{"formula": "monoclinic HfO₂", "case": "at 3 GPa", "xc": "DFT-PBE", "V/N [Å³/atom]": 11.6, "observed": "HfO2 (P21/c) at ambient pressure: volume 11.53 Å³/atom (diffraction)"}